Simulation summary

monoclinic K<sub>2</sub>ThS<sub>3</sub> (space group C2/m, #12) was studied in r2SCAN+rVV10, where its lattice thermal conductivity along a at 300 K by the Boltzmann equation in r2SCAN equals 2.67 W/(m K), its lattice thermal conductivity along b at 300 K by the Boltzmann equation in r2SCAN equals 2.14 W/(m K), its lattice thermal conductivity along c at 300 K by the Boltzmann equation in r2SCAN equals 1.68 W/(m K), its free path beyond which half of the heat is carried at 300 K by the Boltzmann equation in r2SCAN equals 27.4 nm, its mean lattice thermal conductivity with one isotope of each element at 300 K by the Boltzmann equation in r2SCAN equals 2.12 W/(m K) and its share of the heat-carrying phonons' scattering that is by four-phonon collisions at 300 K by the Boltzmann equation in r2SCAN equals 9.0 %. Within r2SCAN+D4, alpha-GeSe (space group Pnma, #62) is found to have a lattice thermal conductivity along a at 300 K by the Boltzmann equation in r2SCAN of 1.46 W/(m K), a lattice thermal conductivity along b at 300 K by the Boltzmann equation in r2SCAN of 9.37 W/(m K), a lattice thermal conductivity along c at 300 K by the Boltzmann equation in r2SCAN of 3.80 W/(m K), a share of the heat-carrying phonons' scattering that is by four-phonon collisions at 300 K by the Boltzmann equation in r2SCAN of 11.3 %, a free path beyond which half of the heat is carried at 300 K by the Boltzmann equation in r2SCAN of 25.1 nm and a mean lattice thermal conductivity with one isotope of each element at 300 K by the Boltzmann equation in r2SCAN of 5.13 W/(m K). Measurements on it find a thermal conductivity of 2.2 W/(m K) (polycrystal, 300 K). trigonal ordered Mg<sub>0.5</sub>Zn<sub>0.5</sub>O (space group P3m1, #156) was studied in DFT-r2SCAN, where its lattice thermal conductivity along a at 300 K by the Boltzmann equation in r2SCAN equals 51.32 W/(m K), its lattice thermal conductivity along b at 300 K by the Boltzmann equation in r2SCAN equals 51.32 W/(m K), its lattice thermal conductivity along c at 300 K by the Boltzmann equation in r2SCAN equals 36.08 W/(m K), its free path beyond which half of the heat is carried at 300 K by the Boltzmann equation in r2SCAN equals 85.3 nm, its mean lattice thermal conductivity with one isotope of each element at 300 K by the Boltzmann equation in r2SCAN equals 50.38 W/(m K) and its share of the heat-carrying phonons' scattering that is by four-phonon collisions at 300 K by the Boltzmann equation in r2SCAN equals 6.9 %. Within r2SCAN+rVV10, monoclinic Ba<sub>2</sub>GeP<sub>2</sub> (space group P2<sub>1</sub>/c, #14) is found to have a lattice thermal conductivity along a at 300 K by the Boltzmann equation in r2SCAN of 2.15 W/(m K), a lattice thermal conductivity along b at 300 K by the Boltzmann equation in r2SCAN of 2.26 W/(m K), a lattice thermal conductivity along c at 300 K by the Boltzmann equation in r2SCAN of 2.39 W/(m K), a free path beyond which half of the heat is carried at 300 K by the Boltzmann equation in r2SCAN of 41.0 nm, a mean lattice thermal conductivity with one isotope of each element at 300 K by the Boltzmann equation in r2SCAN of 2.28 W/(m K) and a share of the heat-carrying phonons' scattering that is by four-phonon collisions at 300 K by the Boltzmann equation in r2SCAN of 5.3 %.